Simulation summary

C15 Mo₂Zr (No. 227), Hf_Zr center, 1 in 8 | PET-OMat-S (machine-learned potential) | substitution energy -0.08 eV
Sn3Pb5S2Se4Te2 (I4/mmm) | PBEsol | density of electronic states g(E) within roughly 0.4 eV on either side of the Fermi level 0.096 states/eV per atom | ω_max(Γ) of the simulation cell 206.9 cm⁻¹
4H-CrBaO₃ (No. 194), Lu_Ba center (site 1 of 2), 1 in 8 | r2SCAN+rVV10 (remark: not the ground state) | density of electronic states g(E) within roughly 0.4 eV on either side of the Fermi level 0.414 states/eV per atom | near-E_F spin polarization 100 % | total spin magnetic moment of the cell 17 μ_B | maximum spin magnetic moment on a single atom 2.342 μ_B
AlAuCa (No. 62) | WC | density of electronic states g(E) within roughly 0.4 eV on either side of the Fermi level 0.451 states/eV per atom
Al₄Ni₂CoFeIr₄Zr₄ (No. 121) | WC | magnetization M 0.09 μ_B/atom
L21 AlPd₂Sc, Si_Al center, 1 in 8 | r2SCAN | substitution energy 0.61 eV
GaNiO₃ (No. 148), (100)-oriented surface, 8.2 Å film | HSE06 | magnetization M 0.20 μ_B/atom
Al₈RhIr₂ (No. 71) | HSE12s | density of electronic states g(E) within roughly 0.4 eV on either side of the Fermi level 0.191 states/eV per atom
HfCu₂SeS₂ (No. 11) | B1WC (remark: doubtful: it includes the strain energy of another functional's geometry) | ΔH_mix relative to Cu₂HfS₃ (P21/m) and Cu₂HfSe₃ (P21/m) 5.038 meV per atom
Al₄CoRh₃ (No. 123), Rh_Al⁰ center (8-fold site), 32-atom cell, from the pure elements | PET-OMat-S (machine-learned potential) | defect formation energy 3.02 eV
AlInSrGe₂ (No. 156) | r2SCAN | cell parameter a 4.372 Å | lattice parameter c 7.555 Å | theoretical density 4.974 g/cm³ | average nearest-neighbour interatomic distance 2.760 Å | shortest nearest-neighbor distance 2.647 Å
AuPd₄Ca₅ (No. 123) | HSE06 (remark: doubtful: it includes the strain energy of another functional's geometry) | ΔH_f -0.75 eV/atom
AlZn₂Pt (No. 194), Ge_Al center, 1 in 8 | PBEsol | density of electronic states g(E) within roughly 0.4 eV on either side of the Fermi level 0.207 states/eV per atom
KSrBi (P63/mmc), (10-10) surface, 10.2 Å film | PBEsol | surface energy 0.80 J m⁻²
LuYGe₂O₇ (No. 5) | r2SCAN (remark: doubtful: two programs disagree under PBEsol) | m_h* (harmonic average over directions) 2.264 m₀
PtCoSe₄ (No. 10), 2D form, 2 layers | HSE06 | density of electronic states g(E) within roughly 0.2 eV on either side of the Fermi level 0.341 states/eV per atom
VN (No. 109), Ni_V center, 1 in 18 | r2SCAN | cell parameter a 2.672 Å | lattice parameter c 9.508 Å | average bond length at the dopant site (6 nearest neighbors) 2.143 Å | volume change per atom 0.116 %
BiSrCs (No. 129) | r2SCAN | electron effective mass 0.19 m₀
ZnRbI₃ (No. 12), (001)-oriented surface, 17.5 Å film | HSEsol | calculated E_g^dir 4.248 eV
ordered Ge₀.₂₅Si₀.₇₅ (No. 115), (100)-oriented surface, 9.7 Å film, hydrogen-capped | HSE06 | calculated band gap E_g 1.59 eV
CsGeTaS5 (P-1), (010) surface, 13.2 Å film | PET-MAD-S 1.6 (machine-learned potential) | surface energy 0.26 J m⁻²
TiMoCu (P4/nmm), neutral Ti-on-Cu antisite, 24-atom cell, from the pure elements | r2SCAN | defect formation energy 1.33 eV
Ga₅Ge (No. 65), (010)-oriented surface, 11.9 Å film | PBEsol | calculated band gap E_g 0.00 eV
HgAgSBr (No. 51) | r2SCAN | cell parameter a 9.634 Å | b lattice parameter 4.669 Å | lattice parameter c 9.669 Å; vs expt.: a = 9.648, b = 4.661, c = 9.426 Å (on the paper's own axes)
Bi₂CdK₄ (No. 166) | r2SCAN (remark: doubtful) | m_h* (harmonic average over directions) 1.362 m₀
AlAuLa (No. 44), (100)-oriented surface, 9.2 Å film | HSE12s (remark: doubtful: it includes the strain energy of another functional's geometry) | surface energy 1.23 J m⁻²
ZnLa₂Ca (No. 123), V_Ca⁰ center, 32-atom cell | r2SCAN | mean radial displacement of the defect's first coordination shell (positive outward) -0.025 Å | greatest distance moved by any host atom 0.160 Å
SnY₅S₄ (No. 87), (110)-oriented surface, 12.5 Å film | r2SCAN+D3(BJ)-ATM | surface energy 1.10 J m⁻²
CdNa₂GeO₄ (No. 82) | HSE06 | electron effective mass 0.38 m₀
Mo₇Nb₉ (No. 221), Ta_Nb center (next to 8 Nb), 1 in 18 | r2SCAN | substitution energy 0.02 eV
TaZrO₄ (No. 14), (001)-oriented surface, 10.5 Å film | MACE-MPA-0 (machine-learned potential) | surface energy 0.82 J m⁻²
MgLiN (No. 216), Cd_Li center, 1 in 16 | PBEsol (remark: doubtful) | total spin magnetic moment of the cell 0.167 μ_B | maximum spin magnetic moment on a single atom 0.010 μ_B